First-principles data

* rhombohedral CuCoS<sub>2</sub> (R-3m): WC average DOS within approximately ±0.2 eV of the Fermi level 0.592 states/eV per atom, average Fermi velocity 2.850 10⁵ m/s
* trigonal Cd<sub>5</sub>HgTe<sub>6</sub> (P3m1): Stillinger-Weber (force field) (remark: without LO-TO splitting) maximum zone-center phonon frequency (no LO-TO splitting) 203 cm^-1
* monoclinic CTe<sub>3</sub>S (Cm): MS2 average DOS within approximately ±0.2 eV of the Fermi level 0.235 states/eV per atom
* orthorhombic SiSe<sub>2</sub>, +0.75% biaxial strain in the (001) plane: rev-vdW-DF2 average electron effective mass 0.60 m0
* CdAg6Cl8 (Fm-3m): GFN1-xTB (tight binding) average electron effective mass 0.76 m0
* orthorhombic CsScSeTe (Pmm2): PBE (remark: doubtful) harmonic mean of the directional hole effective masses 0.915 m0
* monoclinic GaNbO<sub>4</sub> (P2/m): PBE+D3(BJ) formation energy from the elements -2.10 eV per atom
* monoclinic Ta<sub>2</sub>Nb<sub>4</sub>C<sub>3</sub> (C2/m), C2/m order with 44% unlike pairs: MACE-MPA-0 (machine-learned potential) energy relative to the C2/m ordering with 50% unlike pairs -1.855 meV/atom
* Ga4AlAs5 (I-4), -2.4% biaxial strain in the (001) plane, other dimensions held: PBEsol average electron effective mass 0.06 m0
* tetragonal BaTiO3 (P4mm), +0.5% uniaxial strain along [001]: PBE (remark: doubtful) harmonic mean of the directional hole effective masses 1.285 m0
* c-Si: r2SCAN average volume per atom 20.1 Å³/atom [experimental value: volume = 20.02 Å³/atom (298 K, diffraction)]
* tetragonal ZrGeO<sub>4</sub> (P4/nbm): PBEsol θ<sub>D</sub>^el 548.4 K
* trigonal Ga<sub>2</sub>AlPAs<sub>2</sub> (P3m1): MACE-MPA-0 (machine-learned potential) bulk elastic modulus 76 GPa
* SnO2, sheet, +2% uniaxial strain in its plane, at right angles to a shortest lattice vector: rigid-ion Morse (force field) elastic strain energy 5.338 meV/atom, σ<sub>2D</sub> (uniaxial, tensile positive) 2.776 N/m
* tetragonal Bi<sub>4</sub>Sn (I4/mmm): PET-OMAD-S (machine-learned potential) stiffness matrix element C44 10.78 GPa
* orthorhombic Lu<sub>2</sub>Sc<sub>2</sub>InGa<sub>2</sub>N<sub>7</sub> (Imm2): PBE (remark: doubtful: it includes the strain energy of another functional's geometry) formation energy from the elements -0.93 eV per atom
* trigonal MgHg<sub>3</sub>Zn<sub>2</sub>S<sub>6</sub> (P3m1), -0.75% uniaxial strain along [0001]: PBE average volume per atom 23.9 Å³/atom
* Au2AgIn (P3m1): SevenNet-l3i5 (machine-learned potential) G<sub>Hill</sub> 5.24 GPa, Hill-averaged Young's modulus 15.37 GPa, stiffness matrix element C11 75.81 GPa, stiffness matrix element C12 74.65 GPa, stiffness matrix element C13 79.50 GPa, stiffness matrix element C33 131.9 GPa
* vacancy-ordered double perovskite Cs<sub>2</sub>PtI<sub>6</sub>, -1.2% biaxial strain in the (001) plane: r2SCAN elastic strain energy 0.729 meV/atom, average of the two in-plane principal stresses (tension taken as positive) -0.216 GPa
* Pt (Fm-3m): PBEsol stiffness matrix element C44 80.48 GPa [experimental value: C44 = 76.5 GPa (single crystal, 300 K)]
* L11 PtCu: PW91 average volume per atom 14.0 Å³/atom
* Bi5Sb3Se12 (Pm): PBE+D3(BJ) calculated E<sub>gap</sub> 0.81 eV
* Sc2PCl3 (P4/mmm), -1.5% uniaxial strain along [110]: PBEsol unit-cell edge length a 5.133 Å, unit-cell parameter c 4.939 Å, density 2.901 g/cm³, avg. NN distance r<sub>NN</sub> 2.502 Å, min. Cl–1NN distance 2.470 Å, longest Cl–neighbour distance in the first coordination sphere 2.566 Å
* TiReS<sub>2</sub>Se<sub>2</sub>, two-dimensional crystal: LDA+SOC calculated E<sub>gap</sub> 0.00 eV